{"compound": "KMgBr3", "space_group": "Cmcm", "method": "HSE", "highest Γ-point phonon frequency without LO–TO splitting (HSE06) [cm-1]": 257, "HSE06 Raman efficiency of the most intense line above 50 cm⁻¹ [10⁻⁹ per cm and steradian]": 45.5, "HSE06 Raman efficiency summed over all non-longitudinal modes above 50 cm⁻¹ [10⁻⁹ per cm and steradian]": 59.6, "strongest-peak-to-total Raman area ratio A_peak/A_total (HSE06) [%]": 76, "position of the strongest Raman peak (HSE06) [cm-1]": 134}
{"compound": "RuS2", "space_group": "Pnnm", "method": "HSE", "highest Γ-point phonon frequency without LO–TO splitting (HSE06) [cm-1]": 477, "HSE06 IIR of the most intense line [km/mol per formula unit]": 229, "volume-normalized sum of all IR mode intensities calculated with HSE06 [km/mol per Å³]": 13.57, "strongest IR line intensity normalized to the sum of all IR intensities, calculated with HSE06 [%]": 37, "frequency ω of the mode with the highest IR intensity at the HSE06 level [cm-1]": 396}
{"compound": "Ba2MgIrO6", "space_group": "Fm-3m", "method": "HSE", "highest Γ-point phonon frequency without LO–TO splitting (HSE06) [cm-1]": 774, "HSE06 IIR of the most intense line [km/mol per formula unit]": 3517, "volume-normalized sum of all IR mode intensities calculated with HSE06 [km/mol per Å³]": 74.06, "strongest IR line intensity normalized to the sum of all IR intensities, calculated with HSE06 [%]": 36}
{"compound": "Hg2BeTe3", "space_group": "Cmc21", "method": "HSE06+D3", "highest Γ-point phonon frequency without LO–TO splitting (HSE06) [cm-1]": 482, "strongest IR line intensity normalized to the sum of all IR intensities, calculated with HSE06 [%]": 23, "HSE06 IIR of the most intense line [km/mol per formula unit]": 258, "volume-normalized sum of all IR mode intensities calculated with HSE06 [km/mol per Å³]": 6.52, "frequency ω of the mode with the highest IR intensity at the HSE06 level [cm-1]": 465}
{"compound": "BaLa2Te4", "space_group": "Fd-3m", "method": "HSE", "highest Γ-point phonon frequency without LO–TO splitting (HSE06) [cm-1]": 150, "HSE06 IIR of the most intense line [km/mol per formula unit]": 1031, "volume-normalized sum of all IR mode intensities calculated with HSE06 [km/mol per Å³]": 4.25, "strongest IR line intensity normalized to the sum of all IR intensities, calculated with HSE06 [%]": 75, "frequency ω of the mode with the highest IR intensity at the HSE06 level [cm-1]": 101}
{"compound": "CuGaGe2P4", "space_group": "I-42m", "method": "HSE", "highest Γ-point phonon frequency without LO–TO splitting (HSE06) [cm-1]": 399, "HSE06 IIR of the most intense line [km/mol per formula unit]": 880, "volume-normalized sum of all IR mode intensities calculated with HSE06 [km/mol per Å³]": 10.60, "strongest IR line intensity normalized to the sum of all IR intensities, calculated with HSE06 [%]": 53, "frequency ω of the mode with the highest IR intensity at the HSE06 level [cm-1]": 377}
{"compound": "Tl2O", "space_group": "P-3m1", "method": "HSE06+D3", "highest Γ-point phonon frequency without LO–TO splitting (HSE06) [cm-1]": 298, "strongest IR line intensity normalized to the sum of all IR intensities, calculated with HSE06 [%]": 52, "HSE06 IIR of the most intense line [km/mol per formula unit]": 1158, "volume-normalized sum of all IR mode intensities calculated with HSE06 [km/mol per Å³]": 33.58}
{"compound": "Ba2NiTeO6", "space_group": "C2/m", "measured": "Ba2NiTeO6 (R-3m): highest zone-centre phonon 752 cm⁻¹ (polycrystal, 300 K, Raman)", "method": "HSE", "highest Γ-point phonon frequency without LO–TO splitting (HSE06) [cm-1]": 753, "HSE06 IIR of the most intense line [km/mol per formula unit]": 706, "volume-normalized sum of all IR mode intensities calculated with HSE06 [km/mol per Å³]": 46.18, "strongest IR line intensity normalized to the sum of all IR intensities, calculated with HSE06 [%]": 11}
{"compound": "LiCl", "space_group": "F-43m", "measured": "LiCl (Fm-3m): highest zone-centre phonon 201 cm⁻¹ (film, far-infrared transmission)", "method": "HSE", "highest Γ-point phonon frequency without LO–TO splitting (HSE06) [cm-1]": 312, "HSE06 IIR of the most intense line [km/mol per formula unit]": 534, "volume-normalized sum of all IR mode intensities calculated with HSE06 [km/mol per Å³]": 12.97, "strongest IR line intensity normalized to the sum of all IR intensities, calculated with HSE06 [%]": 100, "frequency ω of the mode with the highest IR intensity at the HSE06 level [cm-1]": 312}
{"compound": "3R-CuInO2", "measured": "highest zone-centre phonon 678 cm⁻¹ (3-layer polytype, powder, Raman)", "method": "HSE", "highest Γ-point phonon frequency without LO–TO splitting (HSE06) [cm-1]": 675, "HSE06 IIR of the most intense line [km/mol per formula unit]": 1107, "volume-normalized sum of all IR mode intensities calculated with HSE06 [km/mol per Å³]": 32.20, "strongest IR line intensity normalized to the sum of all IR intensities, calculated with HSE06 [%]": 63, "frequency ω of the mode with the highest IR intensity at the HSE06 level [cm-1]": 373}
{"compound": "rock salt LuN", "measured": "LuN (Fm-3m): highest zone-centre phonon 273 cm⁻¹ (film, far-infrared FTIR)", "method": "HSE", "highest Γ-point phonon frequency without LO–TO splitting (HSE06) [cm-1]": 224, "HSE06 IIR of the most intense line [km/mol per formula unit]": 3786, "volume-normalized sum of all IR mode intensities calculated with HSE06 [km/mol per Å³]": 140.72, "strongest IR line intensity normalized to the sum of all IR intensities, calculated with HSE06 [%]": 100, "frequency ω of the mode with the highest IR intensity at the HSE06 level [cm-1]": 224}
{"compound": "Ni6PtO8", "space_group": "Fm-3m", "method": "HSE", "highest Γ-point phonon frequency without LO–TO splitting (HSE06) [cm-1]": 635, "HSE06 IIR of the most intense line [km/mol per formula unit]": 4852, "volume-normalized sum of all IR mode intensities calculated with HSE06 [km/mol per Å³]": 51.03, "strongest IR line intensity normalized to the sum of all IR intensities, calculated with HSE06 [%]": 64, "frequency ω of the mode with the highest IR intensity at the HSE06 level [cm-1]": 380}
{"compound": "pyrite-type MnSe2", "method": "HSE", "highest Γ-point phonon frequency without LO–TO splitting (HSE06) [cm-1]": 280, "HSE06 IIR of the most intense line [km/mol per formula unit]": 249, "volume-normalized sum of all IR mode intensities calculated with HSE06 [km/mol per Å³]": 7.46, "strongest IR line intensity normalized to the sum of all IR intensities, calculated with HSE06 [%]": 50, "frequency ω of the mode with the highest IR intensity at the HSE06 level [cm-1]": 172}
{"compound": "OsS2", "space_group": "Pnnm", "method": "HSE", "highest Γ-point phonon frequency without LO–TO splitting (HSE06) [cm-1]": 517, "HSE06 IIR of the most intense line [km/mol per formula unit]": 362, "volume-normalized sum of all IR mode intensities calculated with HSE06 [km/mol per Å³]": 22.12, "strongest IR line intensity normalized to the sum of all IR intensities, calculated with HSE06 [%]": 36}
{"compound": "K2Fe(SeO3)2", "space_group": "R-3m", "method": "HSE", "highest Γ-point phonon frequency without LO–TO splitting (HSE06) [cm-1]": 841, "HSE06 IIR of the most intense line [km/mol per formula unit]": 1356, "volume-normalized sum of all IR mode intensities calculated with HSE06 [km/mol per Å³]": 27.01, "strongest IR line intensity normalized to the sum of all IR intensities, calculated with HSE06 [%]": 30, "frequency ω of the mode with the highest IR intensity at the HSE06 level [cm-1]": 744}
{"compound": "Cu3ScIn2O6", "space_group": "P63/mcm", "method": "HSE", "highest Γ-point phonon frequency without LO–TO splitting (HSE06) [cm-1]": 732, "HSE06 IIR of the most intense line [km/mol per formula unit]": 3822, "volume-normalized sum of all IR mode intensities calculated with HSE06 [km/mol per Å³]": 40.34, "strongest IR line intensity normalized to the sum of all IR intensities, calculated with HSE06 [%]": 59, "frequency ω of the mode with the highest IR intensity at the HSE06 level [cm-1]": 357}
{"compound": "Ca2NbO4", "space_group": "Pbam", "method": "HSE", "highest Γ-point phonon frequency without LO–TO splitting (HSE06) [cm-1]": 708, "HSE06 IIR of the most intense line [km/mol per formula unit]": 1892, "volume-normalized sum of all IR mode intensities calculated with HSE06 [km/mol per Å³]": 65.84, "strongest IR line intensity normalized to the sum of all IR intensities, calculated with HSE06 [%]": 32, "frequency ω of the mode with the highest IR intensity at the HSE06 level [cm-1]": 317}
{"compound": "MgZn2As2", "space_group": "P-3m1", "method": "HSE", "highest Γ-point phonon frequency without LO–TO splitting (HSE06) [cm-1]": 240, "HSE06 IIR of the most intense line [km/mol per formula unit]": 971, "volume-normalized sum of all IR mode intensities calculated with HSE06 [km/mol per Å³]": 26.17, "strongest IR line intensity normalized to the sum of all IR intensities, calculated with HSE06 [%]": 39, "frequency ω of the mode with the highest IR intensity at the HSE06 level [cm-1]": 180}
{"compound": "KFe(SeO3)2", "space_group": "P-3m1", "method": "HSE", "highest Γ-point phonon frequency without LO–TO splitting (HSE06) [cm-1]": 849, "HSE06 IIR of the most intense line [km/mol per formula unit]": 3812, "volume-normalized sum of all IR mode intensities calculated with HSE06 [km/mol per Å³]": 38.23, "strongest IR line intensity normalized to the sum of all IR intensities, calculated with HSE06 [%]": 55, "frequency ω of the mode with the highest IR intensity at the HSE06 level [cm-1]": 702}
{"compound": "Ba3IrO6", "space_group": "C2/m", "method": "HSE", "highest Γ-point phonon frequency without LO–TO splitting (HSE06) [cm-1]": 748, "HSE06 Raman efficiency of the most intense line above 50 cm⁻¹ [10⁻⁹ per cm and steradian]": 522.1, "HSE06 Raman efficiency summed over all non-longitudinal modes above 50 cm⁻¹ [10⁻⁹ per cm and steradian]": 1615.5, "strongest-peak-to-total Raman area ratio A_peak/A_total (HSE06) [%]": 32, "position of the strongest Raman peak (HSE06) [cm-1]": 748}
{"compound": "gamma-ZnCl2", "method": "HSE06+D3", "highest Γ-point phonon frequency without LO–TO splitting (HSE06) [cm-1]": 320, "HSE06 Raman efficiency of the most intense line above 50 cm⁻¹ [10⁻⁹ per cm and steradian]": 164.7, "strongest-peak-to-total Raman area ratio A_peak/A_total (HSE06) [%]": 58, "HSE06 Raman efficiency summed over all non-longitudinal modes above 50 cm⁻¹ [10⁻⁹ per cm and steradian]": 285.3}
{"compound": "rhombohedral BaCeO3", "method": "HSE", "highest Γ-point phonon frequency without LO–TO splitting (HSE06) [cm-1]": 708, "HSE06 IIR of the most intense line [km/mol per formula unit]": 1600, "volume-normalized sum of all IR mode intensities calculated with HSE06 [km/mol per Å³]": 73.60, "strongest IR line intensity normalized to the sum of all IR intensities, calculated with HSE06 [%]": 26, "frequency ω of the mode with the highest IR intensity at the HSE06 level [cm-1]": 375}
{"compound": "SiAsH", "space_group": "R3m", "method": "HSE06+D3", "highest Γ-point phonon frequency without LO–TO splitting (HSE06) [cm-1]": 2228, "strongest IR line intensity normalized to the sum of all IR intensities, calculated with HSE06 [%]": 74, "HSE06 IIR of the most intense line [km/mol per formula unit]": 1032, "volume-normalized sum of all IR mode intensities calculated with HSE06 [km/mol per Å³]": 25.87, "frequency ω of the mode with the highest IR intensity at the HSE06 level [cm-1]": 607}
{"compound": "RbK2Bi3S6", "space_group": "P-3m1", "method": "HSE", "highest Γ-point phonon frequency without LO–TO splitting (HSE06) [cm-1]": 269, "HSE06 IIR of the most intense line [km/mol per formula unit]": 3392, "volume-normalized sum of all IR mode intensities calculated with HSE06 [km/mol per Å³]": 20.74, "strongest IR line intensity normalized to the sum of all IR intensities, calculated with HSE06 [%]": 49, "frequency ω of the mode with the highest IR intensity at the HSE06 level [cm-1]": 120}
{"compound": "NaNiIO6", "space_group": "P312", "method": "HSE", "highest Γ-point phonon frequency without LO–TO splitting (HSE06) [cm-1]": 742, "HSE06 IIR of the most intense line [km/mol per formula unit]": 2937, "volume-normalized sum of all IR mode intensities calculated with HSE06 [km/mol per Å³]": 42.91, "strongest IR line intensity normalized to the sum of all IR intensities, calculated with HSE06 [%]": 62, "frequency ω of the mode with the highest IR intensity at the HSE06 level [cm-1]": 537}
{"compound": "Li2Ba3Zr(PO4)4", "space_group": "P-1", "method": "HSE", "highest Γ-point phonon frequency without LO–TO splitting (HSE06) [cm-1]": 1207, "HSE06 IIR of the most intense line [km/mol per formula unit]": 3026, "volume-normalized sum of all IR mode intensities calculated with HSE06 [km/mol per Å³]": 52.38, "strongest IR line intensity normalized to the sum of all IR intensities, calculated with HSE06 [%]": 15}
{"compound": "BaCu2O2", "space_group": "I41/amd", "method": "HSE", "highest Γ-point phonon frequency without LO–TO splitting (HSE06) [cm-1]": 607, "HSE06 IIR of the most intense line [km/mol per formula unit]": 539, "volume-normalized sum of all IR mode intensities calculated with HSE06 [km/mol per Å³]": 20.68, "strongest IR line intensity normalized to the sum of all IR intensities, calculated with HSE06 [%]": 31}
{"compound": "wurtzite AlN", "space_group": "P63mc", "measured": "AlN (F-43m): highest zone-centre phonon 646 cm⁻¹ (film, infrared spectroscopic ellipsometry)", "method": "HSE", "highest Γ-point phonon frequency without LO–TO splitting (HSE06) [cm-1]": 745, "HSE06 Raman efficiency of the most intense line above 50 cm⁻¹ [10⁻⁹ per cm and steradian]": 39.3, "HSE06 Raman efficiency summed over all non-longitudinal modes above 50 cm⁻¹ [10⁻⁹ per cm and steradian]": 84.2, "strongest-peak-to-total Raman area ratio A_peak/A_total (HSE06) [%]": 47}
{"compound": "BaNi2F6", "space_group": "Pnma", "method": "HSE", "highest Γ-point phonon frequency without LO–TO splitting (HSE06) [cm-1]": 518, "HSE06 IIR of the most intense line [km/mol per formula unit]": 312, "volume-normalized sum of all IR mode intensities calculated with HSE06 [km/mol per Å³]": 15.61, "strongest IR line intensity normalized to the sum of all IR intensities, calculated with HSE06 [%]": 16}
{"compound": "LiCuO", "space_group": "I4/mmm", "method": "HSE", "highest Γ-point phonon frequency without LO–TO splitting (HSE06) [cm-1]": 627, "HSE06 IIR of the most intense line [km/mol per formula unit]": 499, "volume-normalized sum of all IR mode intensities calculated with HSE06 [km/mol per Å³]": 31.22, "strongest IR line intensity normalized to the sum of all IR intensities, calculated with HSE06 [%]": 47, "frequency ω of the mode with the highest IR intensity at the HSE06 level [cm-1]": 579}
{"compound": "VSe", "space_group": "P63/mmc", "method": "HSE", "highest Γ-point phonon frequency without LO–TO splitting (HSE06) [cm-1]": 260, "HSE06 IIR of the most intense line [km/mol per formula unit]": 122, "volume-normalized sum of all IR mode intensities calculated with HSE06 [km/mol per Å³]": 6.02, "strongest IR line intensity normalized to the sum of all IR intensities, calculated with HSE06 [%]": 54}
{"compound": "CaHf2O2N2", "space_group": "R-3m", "method": "HSE", "highest Γ-point phonon frequency without LO–TO splitting (HSE06) [cm-1]": 699, "HSE06 IIR of the most intense line [km/mol per formula unit]": 3378, "volume-normalized sum of all IR mode intensities calculated with HSE06 [km/mol per Å³]": 91.42, "strongest IR line intensity normalized to the sum of all IR intensities, calculated with HSE06 [%]": 42, "frequency ω of the mode with the highest IR intensity at the HSE06 level [cm-1]": 631}